Computed values

When USi3 (Pm-3m) is measured, a = 4.035 Å (Cu3Au type). revTPSS gives USi3 [Pm-3m] a lattice parameter a of 3.976 Å.

Experiment gives AgF (Fm-3m) a = 4.936 Å (rock salt, 300 K, powder X-ray diffraction). r²SCAN gives rock salt silver(I) fluoride [Fm-3m] a lattice parameter a of 4.921 Å.

When AlNiY (P-62m) is measured, a = 7.045, c = 3.845 Å (hexagonal ZrNiAl type, 300 K, powder XRD). DFT-LDA gives AlNiY [P-62m] a lattice parameter a of 6.878 Å and a cell length c of 3.748 Å.

In experiments on FeTe (P4/nmm), a = 3.827, c = 6.293 Å (295 K, powder X-ray diffraction). MS2 gives tetragonal iron(II) telluride [P4/nmm] a lattice parameter a of 3.561 Å and a cell length c of 7.110 Å.